First-principles data

* orthorhombic MoSi2C3 (space group Imm2): HSE06 mean atomic volume 11.1 A^3/atom
* CaF2 (space group Pnnm): PBEsol+D3 mean atomic volume 15.4 A^3/atom; vs experiment: CaF2 (Fm-3m): volume 13.58 Å³/atom (diffraction)
* cubic bismuth tin oxide Bi12SnO20 (space group I23): MACE-MPA-0 (machine-learned potential) mean atomic volume 17.0 A^3/atom
* tetragonal titanium carbide Ti4C5 (space group I4/m): GFN1-xTB (tight binding) mean atomic volume 10.6 A^3/atom
* cubic LiTaPtZn intermetallic (space group F-43m): PBEsol mean atomic volume 14.2 A^3/atom
* tetragonal mercury zinc sulfide Hg3Zn4S7 (space group I-4m2): Stillinger-Weber (force field) mean atomic volume 21.9 A^3/atom
* tetragonal platinum(II) sulfide (space group P4_2/mmc): GFN1-xTB (tight binding) (remark: doubtful: it relaxed to a cell whose proportions differ from the given one's by over 8%) mean atomic volume 18.6 A^3/atom; vs experiment: volume 18.36 Å³/atom (diffraction)
* rock-salt gallium nitride: PET-MAD-S 1.6 (machine-learned potential) mean atomic volume 9.4 A^3/atom; vs experiment: GaN (P63mc): volume 11.52 Å³/atom (diffraction)
* tetragonal Ag9Cu intermetallic (space group P4/mmm): HSE06 mean atomic volume 17.2 A^3/atom
* tetragonal lithium aluminum disulfide (space group I-42d): LDA mean atomic volume 19.1 A^3/atom
* cubic Ta2CrCu intermetallic (space group Fm-3m): MACE-MPA-0 (machine-learned potential) mean atomic volume 14.9 A^3/atom
* tetragonal yttrium molybdenum niobium silicide Y2MoNbSi2 (space group P-4m2): PBEsol mean atomic volume 19.5 A^3/atom
* trigonal CuAl5 intermetallic (space group P-3m1): r2SCAN mean atomic volume 15.1 A^3/atom
* monoclinic ordered AgGaSe0.5S0.5Te (space group C2): r2SCAN mean atomic volume 26.6 A^3/atom
* rhombohedral ordered PbSi0.25Ge0.75 (space group R3m): HSEsol mean atomic volume 29.1 A^3/atom
* trigonal zirconium titanium molybdenum nitride ZrTiMoN3 (space group P312): SCAN mean atomic volume 10.7 A^3/atom
* Ge3Si11 (space group R3m), +2.4% uniaxial strain along [1-100]: PBEsol mean atomic volume 20.8 A^3/atom
* tetragonal scandium zirconium silicide ScZr2Si (space group I-4m2): PET-OMAD-S (machine-learned potential) mean atomic volume 19.3 A^3/atom
* rhombohedral cesium tin mercury bromide Cs2SnHgBr6 (space group R-3): HSE06 mean atomic volume 37.5 A^3/atom
* In3N2P (space group P3m1), +2% uniaxial strain along [11-20]: HSE06 mean atomic volume 18.6 A^3/atom
* hexagonal vanadium gallium tin carbide V4GaSnC2 (space group P-6m2): AM05 mean atomic volume 12.4 A^3/atom
* tetragonal bismuth oxyselenide (space group I4/mmm): HSE06 mean atomic volume 18.4 A^3/atom; vs experiment: volume 18.49 Å³/atom (diffraction)
* Ba2ZrSnO6 (space group R-3): PBEsol mean atomic volume 14.3 A^3/atom
* L12 PtPd3 (space group Pm-3m): mBEEF mean atomic volume 14.6 A^3/atom